## CdHgZnTe₃ in Imm2, (010) surface plane, slab thickness = 6.7 Å
PET-OMat-S (machine-learned potential) results
γ_surf: 0.18 J/m²

## sinoite (Si₂N₂O), Cl_{O}, 1 out of 6
TPSS results
total magnetic moment per cell: 1 μ_B
largest local spin magnetic moment μ_spin: 0.172 μ_B

## LuRu₂Si₂ in I4/mmm, In_{Si}, 1 out of 10
GGA-PBE results
substitution energy E_sub: 2.76 eV

## IrPtCu₂Al₈ in P422
PET-MAD-S 1.6 (machine-learned potential) results
bulk modulus B0: 124 GPa

## TaNbCN in Cm
PET-OMAD-S (machine-learned potential) results
ΔEf: -0.86 eV per atom

## 3R-MoS₂, 2D sheet, 2-layer slab
PBE+D3(BJ) results
remark: doubtful
E_vac − E_VBM: 5.32 eV
measured: MoS2 (2H monolayer, P63/mmc): ionisation energy = 6.02 eV (monolayer, UPS)

## PbSnSe₃ in P3m1, 2D sheet, layer number N = 1
r2SCAN+rVV10 results
DOS within ~0.2 eV of EF: 0.321 states/eV per atom

## Co₃Ir in Pm3̄m
GGA-PBE results
net spin moment: 1.20 μ_B/atom